Computed values

GGA-PBEsol predicts that cesium silver antimony chloride double perovskite (space group Fm$\bar{3}$m) has a calculated band gap of 1.13 eV.
HSE predicts that vanadyl molybdate (space group P4/n) has a calculated band gap of 3.31 eV. In the lab, VMoO5 (P4/n) shows an optical gap of 0.9 eV (direct allowed plot, lower of two edges, photoacoustic spectroscopy).
r²SCAN+D4 predicts that α-ferric oxide (space group R$\bar{3}$c) has a calculated band gap of 1.51 eV. In the lab, it shows a band gap of 2.2 eV (hematite).
HSE06 with spin-orbit coupling predicts that wolframite InTaO4 (space group P2/c) (on the r2SCAN structure) has a calculated band gap of 5.32 eV.
revTPSS predicts that Cs2Hg3S4 (space group Ibam) has a calculated band gap of 2.04 eV. As measured, it has a band gap of 2.81 eV (direct).
r²SCAN+D4 predicts that KAg$_2$SbS$_4$ (space group I$\bar{4}$2m) has a calculated band gap of 0.67 eV.
r²SCANh predicts that RbInS$_2$ (space group C2/c) has a calculated band gap of 3.31 eV.
r²SCAN0 gives Tl$_2$Cu$_2$SnS$_4$ (space group Ibam) (r2SCAN-optimized structure) a calculated band gap of 1.87 eV. As measured, Tl2Cu2SnS4 (Ibam) has a band gap of 1.4 eV (powder).
B3LYP predicts that Cs2ZnSn3Se8 (space group P212121) (on the r2SCAN+rVV10 structure) (remark: it relaxed far from the starting structure) has a calculated band gap of 2.31 eV. When it is measured, the band gap is 2.12 eV (orthorhombic).
DD-r²SCANH with spin-orbit coupling predicts that KIn(TeO$_3$)$_2$ (space group Pnma) (r2SCAN-optimized structure) has a calculated band gap of 5.24 eV.
an optimally tuned hybrid with spin-orbit coupling predicts that Zn3P2S8 (space group P-4n2) (on the r2SCAN structure) has a calculated band gap of 4.13 eV. In the lab, it shows a band gap of 3.12 eV (optical).
G0W0@r²SCAN, plus r²SCAN's shift by spin-orbit coupling predicts that Rb$_2$CuVS$_4$ (space group Fddd) (using the r2SCAN-rVV10 relaxed structure) has a calculated band gap of 2.48 eV.